Calculated properties

1. silinaite (NaLiSi₂O₅·2H₂O): DFT (r2SCAN) volume 9.9 Å³/atom; vs expt.: volume 10.04 Å³/atom (diffraction)
2. Sr₃Cu₂Sc₂O₅Se₂ in I4/mmm, No. 139: DFT (r2SCAN) volume 16.0 Å³/atom
3. AgMoO₃F in P2₁/m, No. 11: DFT (r2SCAN) volume 14.1 Å³/atom
4. ordered Hg₀.₅Zn₀.₅S in P-4m2, No. 115: DFT (r2SCAN) volume 22.6 Å³/atom
5. LiGdO₂ in Pnma, No. 62: DFT (r2SCAN) volume 12.9 Å³/atom
6. niobium monophosphide in I4₁md, No. 109: DFT (r2SCAN) volume 16.0 Å³/atom
7. US₂O₉ in P-1, No. 2: DFT (r2SCAN) volume 14.3 Å³/atom
8. ZrNi4P2 in P42/mnm: DFT (r2SCAN) volume 12.0 Å³/atom
9. Li3GaF6 in Pna21: DFT (r2SCAN) volume 9.8 Å³/atom; vs expt.: Li3GaF6 (C2/c): volume 10.22 Å³/atom (293 K, diffraction)
10. Li4WO5 in P-1: DFT (r2SCAN) volume 8.8 Å³/atom
11. Y₃ONS₂ in C2/m, No. 12: DFT (r2SCAN) volume 19.4 Å³/atom
12. lanthanum polyphosphate in C222₁, No. 20: DFT (r2SCAN) volume 14.0 Å³/atom; vs expt.: volume 13.90 Å³/atom (diffraction)
13. magnesium selenide in R3m, No. 160: r2SCAN+rVV10 volume 26.0 Å³/atom
14. Cu₂ZnSiTe₂S₂ in C2, No. 5: DFT (r2SCAN) volume 21.9 Å³/atom
15. Na₃Sr₃GaP₄ in P6₃mc, No. 186: r2SCAN+rVV10 volume 25.2 Å³/atom; vs expt.: volume 25.49 Å³/atom (diffraction)
16. ordered Hf₀.₅Zr₀.₅C in P4/mmm, No. 123: DFT (r2SCAN) volume 12.8 Å³/atom
17. KCuUS₃ in Cmcm, No. 63: DFT (r2SCAN) volume 24.0 Å³/atom; vs expt.: volume 23.66 Å³/atom (293 K, diffraction)
18. Mg3Sn in P63/mmc: DFT (r2SCAN) volume 22.2 Å³/atom
19. In2Se3 in I41md: r2SCAN+rVV10 volume 33.2 Å³/atom; vs expt.: In2Se3 (R-3m): volume 27.85 Å³/atom (diffraction)
20. KLi₆BiO₆ in R-3m, No. 166: DFT (r2SCAN) volume 10.6 Å³/atom; vs expt.: volume 10.65 Å³/atom (293 K, diffraction)
21. BaPr₂MnS₅ in I4/mcm, No. 140: DFT (r2SCAN) volume 24.3 Å³/atom; vs expt.: volume 23.84 Å³/atom (diffraction)
22. SbB₃O₆ in C2, No. 5: DFT (r2SCAN) volume 11.0 Å³/atom
23. YPd2B2C in I4/mmm: DFT (r2SCAN) volume 12.7 Å³/atom
24. Rb₂AgIrCl₆ in Fm-3m, No. 225: r2SCAN+rVV10 volume 25.0 Å³/atom